Computed values

formula  symmetry  case  theory  remark  result  measured
RbCaF3 (rubidium calcium fluoride)  P4/mbm  -  r2SCAN+D3(BJ)-ATM  -  computed smallest valence-to-conduction band gap at the same k-point 7.640 eV  RbCaF3 (Pm-3m): band gap = 10.9 eV
YErNi6Si4  P6/mmm  -  WC  not the ground state  total magnetic moment per atom 0.2 μB/atom  -
Si6C5Ge  C222  neutral C(i), 72-atom cell  r2SCAN meta-GGA  -  maximum atomic displacement in the host lattice 1.561 angstrom  -
La3NOS2  C2/m  Se(S) (6-fold site), 1 in 8  HSE06 hybrid DFT  -  computed width of the largest electronic gap close to EF 2.884 eV; computed energy of the lowest unoccupied state relative to the highest occupied state 2.884 eV  -
Ca6NiAs2  P-62m  (10-10) facet, 20.4 Å film  r2SCAN meta-GGA  -  surface energy σ 0.5 J/m2  -
Ca5ZnIn4  P4/mmm  (110) surface, 5.3 Å film  DFT-LDA  doubtful: the cells may differ in a second way, such as a distortion that only some of them made, so their differences needn't come from the stated change  density of states N(E) averaged over approximately EF ± 0.2 eV 0.653 states/eV per atom  -
ScCr2Te4  C2/m  (001) facet, 12.2 Å film  DFT-LDA  doubtful: it includes the strain energy of another functional's geometry  surface energy σ 1.1 J/m2  -
InAuNiSn  C2/m  -  DFT (PBEsol)  -  volume 19 Å3/atom  -
fluorite-type platinum dialuminide  Fm-3m  Zn(Pt), 6.25% Zn  DFT (PBEsol)  -  density of states N(E) averaged over approximately EF ± 0.4 eV 0.372 states/eV per atom  -
Ag8Al  I4/mmm  (001) facet, 6.1 Å film  HSE06 hybrid DFT  doubtful: it includes the strain energy of another functional's geometry  surface energy σ 0.9 J/m2  -
CuMnBiSe3  P21/m  -  r2SCAN meta-GGA  not the ground state; doubtful: the gap is so narrow that the bands may be inverted  electron band mass 0.39 m_0  -
HfZrCoSi2  I-4m2  -  N12  -  volume 16 Å3/atom  -
Zr3S5Te  P31m  nanosheet, 2 layers  HSE06+D3  -  CBM depth below vacuum 5.0 eV  -
Cu3Al  P3m1  (11-20) facet, 5.3 Å film  HISS  -  computed band gap 0.0 eV  -
Ga6P5Sb  Cm  -  mBEEF  -  harmonic mean of the directional hole effective masses 0.213 m_0  -
Ba10Sr5O13Br2  P1  far pair  HSE06 hybrid DFT  -  computed width of the largest electronic gap close to EF 3.534 eV; computed energy of the lowest unoccupied state relative to the highest occupied state 0.000 eV  -